DFT results

Task: estimate the WC result for tetragonal ordered PbS$_{0.5}$Se$_{0.5}$ [#129] (remark: doubtful: the gap is so narrow that the bands may be inverted).
Answer: hole conductivity effective mass (directional harmonic mean) 0.112 m_e

Q: What does DFT (PBEsol) give for ZnIn2Se4 [I-4] (+2.25% biaxial strain in the (001) plane)?
A: The ΔE vs. the undeformed cell is 3.925 meV/atom and the mean in-plane stress σ$_∥$ (positive = tensile) is 1.017 GPa.

Q: What does DFT (PBE) give for trigonal ordered Mg$_{0.25}$Zn$_{0.75}$O [#156] (-1.5% biaxial strain in the (10-10) plane)?
A: The electron effective mass is 0.21 m_e.

Q: What does MACE-MPA-0 (machine-learned potential) give for trigonal InAlNSb [#156] (remark: without LO-TO splitting)?
A: The highest phonon wavenumber at q = 0 (without LO–TO splitting) is 606 cm-1.

Task: estimate the PET-MAD-S 1.6 (machine-learned potential) result for orthorhombic TaWMo$_4$P$_6$ [#25].
Answer: cell volume per atom 14.7 Å^3/atom

Task: estimate the AM05 result for orthorhombic In$_2$Ga$_2$AlN$_5$ [#20].
Answer: calculated minimum direct band gap 0.765 eV

Task: estimate the optB88-vdW result for Cs2AuInBr6 [I4/mmm] (remark: doubtful: the gap is so narrow that the bands may be inverted).
Answer: hole conductivity effective mass (directional harmonic mean) 0.577 m_e

Q: What does DFT (PBEsol) give for Li2H6SeSO10 [P1]?
A: The formation enthalpy is -1.30 eV/atom.

Task: estimate the DFT (r2SCAN) result for rhombohedral NiPt [#166].
Answer: density of states within about 0.2 eV of the Fermi energy 0.627 states/eV per atom, avg. Fermi velocity v$_F$ 5.438 10⁵ m/s, spin polarisation near the Fermi level -42.57 % and largest atomic spin magnetic moment 0.988 μB
Measurements on Ni0.5Pt0.5 (alloy, Fm-3m) find an ordered moment of 0.28 μB (for Ni, magnetic diffuse neutron scattering).

Task: estimate the DFT (PBEsol) result for rhombohedral LiTaO$_3$ [#167] (at 16 GPa).
Answer: cell volume per atom 9.8 Å^3/atom
When LiTaO3 (R3c) at ambient pressure is measured, the volume is 10.57 Å³/atom (293 K, diffraction).

Q: What does DFT (PBE) give for orthorhombic TiVO$_4$ [#30] (-2.4% biaxial strain in the (100) plane)?
A: The density of states within about 0.4 eV of the Fermi energy is 0.408 states/eV per atom, the spin polarisation near the Fermi level is 97.38 % and the largest atomic spin magnetic moment is 1.080 μB.

Task: estimate the DFT (r2SCAN) result for cubic BaCdMgTeO$_6$ [#216].
Answer: electron effective mass 0.26 m_e

Task: estimate the DFT (PBEsol) result for cubic Laves phase YAl$_2$ (at 1 GPa).
Answer: density of states within about 0.2 eV of the Fermi energy 0.613 states/eV per atom

Task: estimate the HSE03 result for rhombohedral Ga$_3$B$_2$P$_5$ [#160].
Answer: calculated minimum direct band gap 1.510 eV

Q: What does DFT (LDA) give for tetragonal SnSi$_2$C$_3$ [#119]?
A: The hole conductivity effective mass (directional harmonic mean) is 0.471 m_e.

Task: estimate the optB88-vdW result for MoPI [P-6m2].
Answer: cell volume per atom 25.3 Å^3/atom

Task: estimate the DFT (PBE) result for tetragonal BaPbTi$_2$O$_6$ [#99] (remark: doubtful).
Answer: lattice constant c 4.720 Å

Q: What does PET-OMAD-S (machine-learned potential) give for Pt [Fm-3m] (-0.8% biaxial strain in the (001) plane)?
A: The cell volume per atom is 15.0 Å^3/atom.
Measurements on unstrained Pt (Fm-3m) find a volume of 15.08 Å³/atom (diffraction).

Task: estimate the PET-OMat-S (machine-learned potential) result for tetragonal SrC$_2$ [#139] (+3% uniaxial strain along [001]) (remark: without LO-TO splitting).
Answer: highest phonon wavenumber at q = 0 (without LO–TO splitting) 1830 cm-1
When unstrained SrC2 (I4/mmm) is measured, the highest zone-centre phonon is 1850 cm⁻¹ (powder).

Task: estimate the DFT (LDA) result for In2Ga2Se3Te [P3m1] (+1.5% biaxial strain in the (0001) plane).
Answer: cell volume per atom 27.9 Å^3/atom

Q: What does SevenNet-l3i5 (machine-learned potential) give for tetragonal Sr$_2$HfTiO$_6$ [#127]?
A: The cell volume per atom is 13.1 Å^3/atom.

Q: What does DFT (PBEsol) give for hexagonal HfZr$_5$N$_6$ [#187] (+1% biaxial strain in the (10-10) plane)?
A: The cell volume per atom is 11.9 Å^3/atom.

Q: What does DFT (PBEsol) give for InAl3Se6 [Cm]?
A: The formation enthalpy is -0.69 eV/atom.

Task: estimate the DFT (LDA) result for trigonal Se [#152] (+1.5% uniaxial strain along [0001]) (remark: doubtful: the gap is so narrow that the bands may be inverted).
Answer: electron effective mass 0.06 m_e